Calculated properties

Crystal; Space group; System; Functional; Calculated direct gap Eg,dir [eV]; measured
WSSe; P-6m2; -; LDA; 0.927; WSSe (alloy, P63/mmc): optical gap = 1.77 eV (1 layer, micro-photoluminescence peak)
LaAlO₃ (lanthanum aluminium oxide); I4/mcm; +2% biaxial strain in the (001) plane; WC; 3.780; unstrained LaAlO3 (R-3c): band gap = 5.6 eV (single crystal, optical measurement)
HfSnS₃Se; P3m1; +2.4% uniaxial strain along [1-100], other dimensions held; GW (G0W0 from LDA); 1.788; -
gamma-germanium(II) telluride; Pnma; -; LDA (VWN); 0.450; -
zinc-blende germanium carbide; F4̄3m; -; GW (G0W0 from PBE); 4.355; -
BaPbZr₂O₆; Pmm2; -; LDA; 3.473; -
CuBiCl₄; Cmmm; -; PBE; 0.957; -
CuC₅N₃H₄S; P2₁; -1% biaxial strain in the (001) plane; PBE+D3(BJ); 1.299; -
rock-salt lead monotelluride; -; -; GW (G0W0 from PBE); 1.089; smallest direct gap = 0.32 eV (rocksalt, 300 K)
InGaAl₂O₆; R3; -; SCAN; 3.765; -
LiNbO₃ (lithium metaniobate); Cc; at 12 GPa; optB88-vdW; 3.749; LiNbO3 (R3c) at ambient pressure: smallest direct gap = 4.0 eV (single crystal, 298 K, direct transition)
Ga2AlP3; I-4m2; -; LDA; 1.717; -
AlBN2; P-6m2; at 4.5 GPa; HSE06; 3.261; -
ordered Hf₀.₅Ti₀.₅O₂; P4̄m2; on the lattice of HfZrO4; r2SCAN; 2.591; -
orthorhombic lithium selenoindate; -; -; PBEsol+D3; 1.651; band gap = 2.86 eV
Cd₂Ga₂O₅; P3̄m1; -; PBE0@PBE; 2.788; -
Hf₃SiO₈; C2/m; -; HSE06@PBE; 4.518; -
SrPbZr₂O₆; Pmm2; -1.6% biaxial strain in the (010) plane; r2SCAN; 3.852; -
TaVO₅; Pm; at 20 GPa; GW (G0W0 from PBE); 2.821; -
ordered ZrS₁.₅Se₀.₅; -; free-standing 2D crystal, on the lattice of Sn2S3Se; r2SCAN; 1.256; -
AuAsP₂Se₇; C2; -; r2SCAN+rVV10; 0.890; -
NaNbO3; Pm-3m; -; LDA; 2.394; NaNbO3 (Pbcm): smallest direct gap = 4.45 eV (295 K, spectroscopic ellipsometry)
ordered Hf₀.₂₅Zr₀.₇₅O₂; Pmmm; -; r2SCAN; 3.894; -
In₂GaP₃; Imm2; -; r2SCAN; 1.103; -